formula, space group, case, theory, remark, result, experimental value
C6H16O14, P-1, -, r2SCAN+D3(BJ), -, volume 7.2 Å³ per atom, "volume = 7.50 Å³/atom (295 K, diffraction)"
Ba3SrRh2O9 (barium strontium rhodium oxide), P-3m1, at a pressure of 3 GPa, r2SCAN, -, volume 15.1 Å³ per atom, -
Cs2IrF6 (cesium iridium fluoride), Fm-3m, +2% (111) biaxial strain, PBEsol, -, net moment 0.11 μB per atom, -
Co3CuAl2, P3m1, at 3 GPa, EAM (force field), doubtful: it relaxed to a cell whose proportions differ from the given one's by over 8%, volume 12.5 Å³ per atom, -
Sc5Si4 (scandium silicide), C2/m, -, HSE06, -, density of states within about 0.2 eV of the Fermi level 0.519 states/eV per atom, -
Rh4PdNi, Amm2, -, PBEsol, -, energy of formation 0.09 eV per atom, -
Ni5SnS2 (nickel tin sulfide), I4/mmm, at the lattice parameters of Ni5GeS2, N12, -, calculated band gap 0.00 eV, -
InYAl2N4 (indium yttrium aluminum nitride), P3m1, -1.5% (0001) biaxial strain, PBEsol, -, calculated band gap 1.28 eV, -
GeBi2Se4, I-4m2, -, SevenNet-l3i5 (machine-learned potential), -, energy of formation -0.25 eV per atom, -
NbVRu4Zn2, P4/mmm, +0.5% uniaxial strain along [110], r2SCAN, -, lattice constant a 3.080 Å; lattice constant c 11.81 Å; density 10.06 g/cm³; mean distance to the nearest neighbour 2.618 Å; shortest distance from Nb to its first shell of neighbours 2.663 Å; longest distance from Nb to its first shell of neighbours 2.673 Å, -
MgVF6 (magnesium vanadium fluoride), C2/m, "under biaxial strain of +2% in the (100) plane, other dimensions fixed", HSE06, doubtful, "largest spin moment on one atom 0.823 μB; energy relative to the unstrained cell 2.369 meV/atom; mean in-plane stress, positive in tension 1.471 GPa", -
Rh-Cu-Al compound Rh4CuAl3, R-3m, -0.5% strain applied along the [1-100] axis, PET-MAD-S 1.6 (machine-learned potential), -, volume 13.1 Å³ per atom, -
Ru-Ni-Al compound Ru4NiAl5, C2/m, -, SevenNet-l3i5 (machine-learned potential), -, lowest optical phonon at the zone centre (negative if imaginary) 118.3 cm⁻¹, -
PbSrPBr, R3m, -, HSE06, -, onset of strong absorption (10 per μm) 2.796 eV; reflectance at 589 nm 24.99 %; refractive index at 589 nm 2.999; extinction coefficient at 589 nm 0.035; refractive index at 193 nm 1.354; extinction coefficient at 193 nm 1.897, -
C18H8N4O2, C2/m, at a pressure of 1.5 GPa, HSE06+D3, doubtful, mean electron mass 1.27 electron masses, -
TaPt2Ni, I4/mmm, -, PBEsol+DMFT, -, largest lasting moment of a d shell in the paramagnet 0.088 μB; largest instantaneous moment of a d shell 1.016 μB; mass enhancement of the quasiparticles 1.208, -
Hf-Pd-Sn compound Hf3Pd2Sn3, P-62m, -, HSE03, -, calculated band gap 0.00 eV, -
Co-Al compound Co2Al3, P-3m1, "under biaxial strain of +2% in the (11-20) plane, other dimensions fixed", MEAM (force field), -, "energy relative to the unstrained cell 9.936 meV/atom; mean in-plane stress, positive in tension 5.512 GPa", -
Pb-Bi compound Pb7Bi2, P-31m, -1.6% (0001) biaxial strain, MVS, "doubtful: the k-mesh, or the interpolation on it, may be too coarse", density of states within about 0.2 eV of the Fermi level 0.632 states/eV per atom, -
In4PSb3, I-42m, -, AM05, -, lowest optical phonon at the zone centre (negative if imaginary) 44.00 cm⁻¹, -
In3AlSb3P, P3m1, -, PET-OMAD-S (machine-learned potential), -, energy of formation -0.08 eV per atom, -
NbSe (niobium selenide), P6_3/mmc, -, PET-OMAD-S (machine-learned potential), -, elastic constant C44 165.7 GPa; Poisson's ratio (Hill average) 0.268; longitudinal speed of sound in a polycrystal 5.743 km/s; transverse speed of sound in a polycrystal 3.234 km/s; elastic Debye temperature 415.7 K, -
Co2Pd2Fe3, I4mm, -, PET-OMat-S (machine-learned potential), doubtful: it relaxed to a cell whose proportions differ from the given one's by over 8%, shear modulus (Hill average) 48.37 GPa; Young's modulus (Hill average) 132.8 GPa; Poisson's ratio (Hill average) 0.373; longitudinal speed of sound in a polycrystal 5.077 km/s; transverse speed of sound in a polycrystal 2.288 km/s; elastic Debye temperature 328.5 K, -
Pd-Ag compound Pd4Ag, R-3m, -1% strain applied along the [11-20] axis, EAM (force field), -, volume 15.1 Å³ per atom, -
FeSCl7, P1, -, rev-vdW-DF2, doubtful, hole mass (harmonic mean over directions) 2.551 m_e, -
Sc-Ta-Nb compound ScTa6Nb2, P-3m1, -2% strain applied along the [11-20] axis, PBEsol, -, volume 18.0 Å³ per atom, -
Hg5SSeTe3, R3m, "under biaxial strain of +1.6% in the (0001) plane, other dimensions fixed", r2SCAN, -, mean distance to the nearest neighbour 2.740 Å; shortest distance from Te to its first shell of neighbours 2.834 Å; longest distance from Te to its first shell of neighbours 2.863 Å, -
Ga8P2As4BiSb, I-42m, -, HSE06, -, calculated band gap 0.78 eV, -
AuIn3As2Se2, P-4m2, -, PET-MAD-S 1.6 (machine-learned potential), -, volume 28.0 Å³ per atom, -
Ti-Ta-Mo compound TiTa2Mo, Fm-3m, -, LAK, -, density of states within about 0.2 eV of the Fermi level 1.421 states/eV per atom; mean Fermi velocity 4.323 10⁵ m/s; energy relative to the Immm structure 25.41 meV/atom, -
Y2Al3InN6 (yttrium aluminum indium nitride), P1, -, r2SCAN, -, mean electron mass 0.32 electron masses, -
Rb2TlBr3, Immm, on the lattice of K2TlBr3, PET-OMat-S (machine-learned potential), -, shear modulus (Hill average) 7.33 GPa; Young's modulus (Hill average) 19.55 GPa; Poisson's ratio (Hill average) 0.334; longitudinal speed of sound in a polycrystal 2.567 km/s; transverse speed of sound in a polycrystal 1.281 km/s; elastic Debye temperature 127.1 K, -